compound & space group & system & measured & functional & remark & volume per atom [Å³/atom] \\
\hline
monoclinic Zr2MoSnTe8 & P2/m, No. 10 & - & - & MACE-MPA-0 (machine-learned potential) & doubtful: it relaxed to a cell whose proportions differ from the given one's by over 8% & 32.6 \\
MgSnO2 & P-6m2 & - & - & DFT-PBE & - & 16.4 \\
rhombohedral Sc2BaSnO6 & R3, No. 146 & - & - & MACE-MPA-0 (machine-learned potential) & - & 13.9 \\
monoclinic Si2CGe & Pm, No. 6 & - & - & PET-MAD-S 1.6 (machine-learned potential) & - & 14.8 \\
rhombohedral InScZnO4 & R3m, No. 160 & -0.8% isotropic strain within the (11-20) plane & - & DFT-PBEsol & - & 12.5 \\
hexagonal La2SSe2 & P-6m2, No. 187 & - & - & PET-OMat-S+D3(BJ) (machine-learned potential) & - & 33.9 \\
tetragonal Mo2N & - & - & volume 11.76 Å³/atom (diffraction) & CHGNet 0.3.0 (machine-learned potential) & - & 12.2 \\
hexagonal ZrRuN2 & P-6m2, No. 187 & - & - & MACE-MPA-0 (machine-learned potential) & - & 11.0 \\
hexagonal InBiS2 & P-6m2, No. 187 & - & - & AM05 & - & 28.4 \\
orthorhombic Re3B & Cmcm, No. 63 & - & volume 12.21 Å³/atom (diffraction) & PET-OMat-S (machine-learned potential) & - & 12.6 \\
CuZnO2 & P3m1 & - & - & DFT (r2SCAN) & - & 11.5 \\
monoclinic Pd3Co5Si8 & Cm, No. 8 & +2% uniaxial deformation along [100] & - & MACE-MPA-0 (machine-learned potential) & - & 12.8 \\